Computed values

We ran PET-OMAD-S (machine-learned potential) on tetragonal ZrNbN2 (I4_1/amd) (+3% (001) biaxial strain, out-of-plane dimension fixed) and found that its strain energy per atom is 37.89 meV atom⁻¹ and its mean in-plane stress σ∥ (positive = tensile) is 16.77 GPa.
We ran PBE on ZrTiSi2 (P21/m) (+1% biaxial strain in the (100) plane) and found that its longest Ti–X distance (X = first-shell neighbor) is 2.867 Å and its out-of-plane strain ε⊥ for the (100) orientation is -0.521 %.
We ran MACE-MPA-0 (machine-learned potential) on orthorhombic CSi2O6 (C222) (remark: without LO-TO splitting) and found that its top zone-centre optical mode is 1206 1/cm.
When rhombohedral Cd5ZnS6 (R3) ((0001) plane strained biaxially by -3%) is calculated with PBEsol, the cell parameter a is 6.836 Å, the unit-cell edge length c is 20.43 Å, the mass density is 4.939 g/cm^3, the mean distance to the closest neighbouring atom is 2.415 Å, the shortest bond length from Zn to its first coordination sphere is 2.312 Å and the longest Zn–X distance (X = first-shell neighbor) is 2.337 Å.
When rhombohedral HfTiC (R3m) (+1.5% (10-10) biaxial strain, out-of-plane dimension fixed) is calculated with optB86b-vdW, the calculated electronic band gap is 0.00 eV.
We ran LDA on orthorhombic Ta3CN2 (Imm2) (remark: doubtful: it includes the strain energy of another functional's geometry) and found that its formation energy from the elements is -1.30 eV per atom.
We ran PBEsol on HgTe (F-43m) and found that its average volume per atom is 34.6 Å³/atom. Experiment gives it a volume of 34.01 Å³/atom (diffraction).
We ran PBE on NbNiSi4 (F222) (at 6 GPa) and found that its longest Si–X distance (X = first-shell neighbor) is 2.690 Å and its ΔV/V0 is -3.688 %.
When orthorhombic SnSi3Ge4 (Amm2) ((001) plane strained biaxially by -3%) is calculated with MS2, the average volume per atom is 22.1 Å³/atom.
When monoclinic SnSi5Ge6 (C2) is calculated with GFN1-xTB (tight binding), the hole conductivity effective mass (directional harmonic mean) is 0.171 m_e, the GH is 36.19 GPa, the VRH Young's modulus is 93.65 GPa, the ν_VRH is 0.294 and the empirical Vickers hardness estimate is 5.464 GPa.
When monoclinic Ga3InO6 (Cm) is calculated with PBE, the cell parameter a is 12.78 Å, the b-axis lattice constant is 3.173 Å, the unit-cell edge length c is 6.002 Å, the mass density is 5.878 g/cm^3, the mean distance to the closest neighbouring atom is 1.908 Å and the lattice angle β of the conventional cell is 102.9 degrees.
When 4H-silicon carbide (initial space group P63mc) is calculated with PBEsol, the E − E(R3m) is -1.02 meV atom⁻¹.
When InGaPSb (Pmm2) is calculated with PET-OMAD-S (machine-learned potential), the average volume per atom is 26.8 Å³/atom.
When hexagonal Sc3NTe3 (P-62m) is calculated with PBE, the lowest optical-branch frequency at the BZ center (negative for an imaginary mode) is 37.51 1/cm.
When cubic Pd2LiBi (Fm-3m) is calculated with PBEsol, the N(E) within ~0.4 eV of EF is 0.443 states/eV per atom.
We ran HSEsol on Li4PbN2 (I41/amd) (remark: doubtful: the step to a band edge, which was taken from another method's bands, may not hold here) and found that its calculated lowest direct band-gap energy E_dir is 0.692 eV.
When monoclinic Ga6AlP2As5 (Cm) is calculated with MS2, the effective mass of electrons is 0.08 m_e.
When tetragonal rutile tin dioxide (+2% (110) biaxial strain, out-of-plane dimension fixed) is calculated with r2SCAN+SOC, the calculated electronic band gap is 1.30 eV. In experiments on unstrained SnO2 (rutile, P42/mnm), the band gap is 3.8 eV (powder, UV-vis-NIR diffuse reflectance).
When LaScO3 (P3m1) is calculated with PW91 (remark: doubtful: it includes the strain energy of another functional's geometry), the formation energy from the elements is -3.36 eV per atom.
When rocksalt titanium carbide (Fm-3m) is calculated with r²SCAN, the formation energy from the elements is -1.05 eV per atom. As measured, TiC (Fm-3m) has a formation enthalpy of -43.85 kcal/mol (298 K).
We ran PBE+D3(BJ) on Li2CdPb (F-43m) and found that its N(E) within ~0.2 eV of EF is 0.169 states/eV per atom.
When B2 rhodium aluminide (at p = 10 GPa) is calculated with PBE, the N(E) within ~0.2 eV of EF is 0.253 states/eV per atom and the average band velocity magnitude at EF is 5.905 10⁵ m/s.
We ran r²SCAN on rhombohedral AuGaC2O6 (R-3) (remark: doubtful: it includes the strain energy of another functional's geometry) and found that its formation energy from the elements is -1.23 eV per atom.
We ran PBE on a sheet of AlCl3 (+3% biaxial strain in its plane) and found that its lowest optical-branch frequency at the BZ center (negative for an imaginary mode) is 97.12 1/cm.
We ran PBEsol on tetragonal TiWO5 (I4mm) (remark: doubtful) and found that its hole conductivity effective mass (directional harmonic mean) is 1.411 m_e.
When cubic CsW2O6 (Fd-3m) is calculated with PBEsol, the cell parameter a is 10.35 Å, the mass density is 7.154 g/cm^3, the mean distance to the closest neighbouring atom is 2.079 Å, the shortest bond length from O to its first coordination sphere is 1.931 Å and the longest O–X distance (X = first-shell neighbor) is 1.931 Å. In the lab, it shows a = 10.321 Å (single crystal, 250 K, synchrotron single-crystal X-ray diffraction).
We ran PBEsol on orthorhombic CsAgO (Cmcm) and found that its B0 is 22 GPa.
We ran PBE on trigonal lanthanum yttrium sulfide (P3m1) (uniaxially strained by +1.2% along [0001]) and found that its cell parameter a is 4.506 Å, its unit-cell edge length c is 7.196 Å, its mass density is 4.252 g/cm^3, its mean distance to the closest neighbouring atom is 2.798 Å, its shortest bond length from S to its first coordination sphere is 2.680 Å and its longest S–X distance (X = first-shell neighbor) is 3.736 Å.
We ran PBE on tetragonal CsNaTe (P4/nmm) and found that its mass density is 3.787 g/cm^3, its mean distance to the closest neighbouring atom is 3.449 Å, its cell parameter a is 5.355 Å, its unit-cell edge length c is 8.672 Å and its mean Te-site bond distance (CN = 4) is 3.193 Å.
We ran PET-MAD-S 1.6 (machine-learned potential) on trigonal In3Ga3P5As (P3m1) ([1-100]–[0001] shear strain: +4.5%) and found that its strain energy per atom is 4.565 meV atom⁻¹ and its shearing stress (τ) is 1.379 GPa.
We ran PW91 on Mg3ZnO4 (R-3m) and found that its calculated electronic band gap is 3.39 eV.
We ran r²SCAN on tetragonal IrAl2 (P4/mmm) ((001) plane strained biaxially by +1%) and found that its N(E) within ~0.2 eV of EF is 0.270 states/eV per atom and its average band velocity magnitude at EF is 9.650 10⁵ m/s.